Experimentally, CuAlTe2 (I-42d) has a band gap of 2.06 eV (approximate).
Task: estimate the r²SCAN result for CuAlTe2 (space group Cmmm).
Answer: calculated band gap 1.1 eV

Task: estimate the HSE06 result for TlYS2 (space group R-3m).
Answer: calculated band gap 2.0 eV

Q: What does r²SCAN give for Ni3Sb2Se2 (space group P-3m1)?
A: The calculated band gap is 0.0 eV.

Q: What does evGW0 give for normal spinel Li2ZnCl4?
A: The calculated band gap is 7.8 eV.

Q: What does HSE06 give for Li2PbZnO4 (space group Pmn21)?
A: The calculated band gap is 2.4 eV.

Q: What does HSE06 give for rhombohedral SmAlO3 (remark: 4f levels left out)?
A: The calculated band gap is 6.2 eV.

Q: What does r²SCAN give for La2CuGaSi (space group Imm2)?
A: The calculated band gap is 0.0 eV.

Q: What does r²SCAN give for Ba2YNbO5(O2) (space group Cm)?
A: The calculated band gap is 3.3 eV.

Task: estimate the HSE06 result for Li2WS4 (space group I-42m).
Answer: calculated band gap 2.6 eV

Task: estimate the DD-r2SCANH result for calcium ferrite-type NaScTiO4.
Answer: calculated band gap 4.9 eV

Q: What does PBE give for KPt2 (space group Fd-3m)?
A: The calculated band gap is 0.0 eV.

Task: estimate the HSE06 result for Mg3BN3 (space group P63/m).
Answer: calculated band gap 3.2 eV

Task: estimate the r2SCAN+D4 result for ZrO(TeO3) (space group P21/c).
Answer: calculated band gap 4.0 eV

Measurements on MgSb2O6 (P42/mnm) find an optical gap of 4.3 eV (powder, optical).
Task: estimate the HSE06 result for MgSb2O6 (space group P42/mnm).
Answer: calculated band gap 3.3 eV

Q: What does HSE06 give for HfSnBr6 (space group R-3)?
A: The calculated band gap is 2.8 eV.

Task: estimate the r2SCAN+rVV10 result for Tl2ZnO2Cl4 (space group C2/m).
Answer: calculated band gap 1.7 eV